Calculated properties

Within TASK, TaWNb2Si4P4 [I4mm, #107] is found to have a DOS near E_F (about ±0.4 eV) of 0.191 states/eV per atom.
diindium trioxide [C2/m, #12] was studied in DFT-r2SCAN, where its cell volume per atom equals 12 A^3/atom. Experiment gives In2O3 (R-3c) a volume of 12.61 Å³/atom (diffraction).
Ge-site Bi in magnesium orthogermanate [Imma, #74] (dopant: Bi, 12.5%) was studied in DD-RSH-CAM, where its calculated occupied-unoccupied gap equals 2.763 eV, its total magnetic moment per cell equals 1 Bohr magnetons and its highest spin magnetic moment among all atomic sites equals 0.225 Bohr magnetons.
Within DFT (LDA), Cl-site I in MgO8Cl2 [P21/c, #14] (1-in-8 replacement) is found to have a calculated widest gap in the density of states around E_F of 2.919 eV and a calculated occupied-unoccupied gap of 2.919 eV.
Within optB88-vdW, the (100) surface of BaNiGe [Pnma, #62] (11.7 Å thick) is found to have an E_vac − E_F of 3.0 eV.
Fe-site Cr in cubic BaFeO3 (1-in-7 replacement) was studied in DFT-r2SCAN, where its a-axis length equals 4.001 Å, its average nearest-neighbor distance at the 6-coordinate dopant site equals 1.986 Å and its relative variation of the volume per atom equals 4.762 %.
Ir-site Pt in Ti2CrIr [P4/mmm, #123] (1-in-8 replacement) was studied in r2SCAN+rVV10 (remark: doubtful: the cells may be in different spin or electronic states, so their differences needn't come from the stated change), where its DOS near E_F (about ±0.4 eV) equals 0.599 states/eV per atom and its total magnetic moment per cell equals 6.38 Bohr magnetons.
The (11-20) surface of SnTe [P63/mmc] (10.8 Å film) was studied in DFT-PBEsol, where its specific surface energy equals 0.4 J/m2.
A neutral P antisite on the Al site (site 2 of 3) in In4Al3P7 [R3m, #160] (42-atom cell, chemical potentials of the pure elements) was studied in SOGGA (remark: doubtful: it includes the strain energy of another functional's geometry), where its ΔE_f equals 2.6 eV.
Within rev-vdW-DF2, Ga6AlInSe4S4 [Cm] is found to have an average distance d_avg from Al to the 4 nearest atoms of 2.369 Å and an average distance d_avg from In to the 4 nearest atoms of 2.563 Å.
The (001) surface of SrCa2Te3 [Immm] (6.8 Å film) was studied in HSE06+BSE, where its exciton binding energy (lowest direct state) equals 0.676 eV and its photon energy of the first optically allowed exciton resonance equals 0.818 eV.
Zr-site In in Zr4Co7Ge6 [Im-3m, #229] (1-in-8 replacement) was studied in MS1, where its DOS near E_F (about ±0.4 eV) equals 0.535 states/eV per atom.
Within PET-MAD-S 1.6 (machine-learned potential), ScIrSn [P-62m] is found to have a cell volume per atom of 19 A^3/atom.
CaMnAsH [P4/nmm] was studied in DFT-r2SCAN, where its a-axis length equals 4.069 Å and its cell length c equals 8.314 Å.
molybdenum monoboride [C2/c, #15] was studied in HSE03, where its DOS near E_F (about ±0.4 eV) equals 0.356 states/eV per atom.
Ge-site Bi (3-fold site) in La3Co2Ge4 [C2/m, #12] (1-in-12 replacement) was studied in DFT-PBEsol, where its DOS near E_F (about ±0.4 eV) equals 0.718 states/eV per atom.